| formula | symmetry | case | lab value | theory | result |
|---|---|---|---|---|---|
| Cs2Pb2Br5I | Cmmm | -0.8% biaxial strain in the (010) plane | - | PBEsol | cell parameter a 11.67 angstrom; lattice parameter b 12.22 angstrom; unit-cell parameter c 5.803 angstrom; ρ 4.841 g/cm3; average nearest-neighbour interatomic distance 3.119 angstrom; distance from iodine to the closest atom in its first coordination shell 3.141 angstrom |
| RhCo intermetallic | P-6m2 | - | - | PBEsol | cell parameter a 2.619 angstrom; unit-cell parameter c 4.132 angstrom; ρ 10.95 g/cm3; average nearest-neighbour interatomic distance 2.560 angstrom |
| gallium aluminum antimonide (Ga2AlSb3) | P3m1 | (0001) in-plane biaxial strain of +0.8% | - | PBE | cell parameter a 4.418 angstrom; unit-cell parameter c 21.63 angstrom; ρ 4.829 g/cm3; average nearest-neighbour interatomic distance 2.704 angstrom; distance from antimony to the closest atom in its first coordination shell 2.701 angstrom; longest Sb bond length in the first coordination shell 2.711 angstrom |
| lead zirconium niobium oxide (Pb3ZrNb2O9) | P4mm | ε_[001] = +1.6%, uniaxial | - | PBEsol | cell parameter a 4.061 angstrom; unit-cell parameter c 12.49 angstrom; ρ 8.405 g/cm3; average nearest-neighbour interatomic distance 2.146 angstrom; distance from oxygen to the closest atom in its first coordination shell 1.967 angstrom; longest O bond length in the first coordination shell 2.267 angstrom |
| Al2 As2 In1 Sb1 | Imm2 | ε_[001] = -2%, uniaxial | - | r2SCAN | cell parameter a 4.240 angstrom; lattice parameter b 4.269 angstrom; unit-cell parameter c 17.56 angstrom; ρ 4.602 g/cm3; average nearest-neighbour interatomic distance 2.539 angstrom; distance from indium to the closest atom in its first coordination shell 2.632 angstrom |
| yttrium orthoaluminate | R-3c | - | YAlO3 (orthorhombic perovskite, Pnma): density 5.35 g/cm³ | PBEsol | cell parameter a 5.257 angstrom; unit-cell parameter c 12.60 angstrom; ρ 5.417 g/cm3; average nearest-neighbour interatomic distance 1.956 angstrom |
| Ge4 Si2 Ti2 W1 | C2 | ε_[010] = +1.6%, uniaxial | - | r2SCAN | cell parameter a 4.812 angstrom; lattice parameter b 8.508 angstrom; unit-cell parameter c 6.611 angstrom; ρ 7.684 g/cm3; average nearest-neighbour interatomic distance 2.595 angstrom; distance from tungsten to the closest atom in its first coordination shell 2.600 angstrom |
| potassium erbium iodide (K3ErI6) | Fm-3m | - | - | PBE | cell parameter a 12.72 angstrom; ρ 3.374 g/cm3; average nearest-neighbour interatomic distance 3.345 angstrom |
| CaAl2Si2-type BaCd2As2 | P-3m1 | - | a = 4.492, c = 7.689 Å (powder X-ray diffraction) | r2SCAN | cell parameter a 4.546 angstrom; unit-cell parameter c 7.739 angstrom; ρ 6.138 g/cm3; average nearest-neighbour interatomic distance 2.866 angstrom |
| PbY2Ta2O9 | I4/mmm | at 4 GPa | - | r2SCAN | cell parameter a 3.904 angstrom; unit-cell parameter c 24.14 angstrom; ρ 8.044 g/cm3; average nearest-neighbour interatomic distance 2.072 angstrom; mean bond length between the Pb site and its 12 nearest neighbours 2.769 angstrom |
| WMoSe3Te | P3m1 | - | - | PBE+D3(BJ) | cell parameter a 3.334 angstrom; unit-cell parameter c 12.98 angstrom; ρ 8.565 g/cm3; average nearest-neighbour interatomic distance 2.567 angstrom; distance from tungsten to the closest atom in its first coordination shell 2.537 angstrom; longest W bond length in the first coordination shell 2.711 angstrom |
| tantalum niobium vanadium oxide (TaNb2VO10) | Pm | (001) in-plane biaxial strain of -2.25% | - | PBEsol | cell parameter a 3.836 angstrom; lattice parameter b 3.687 angstrom; unit-cell parameter c 12.90 angstrom; ρ 5.258 g/cm3; average nearest-neighbour interatomic distance 1.832 angstrom; distance from vanadium to the closest atom in its first coordination shell 1.611 angstrom |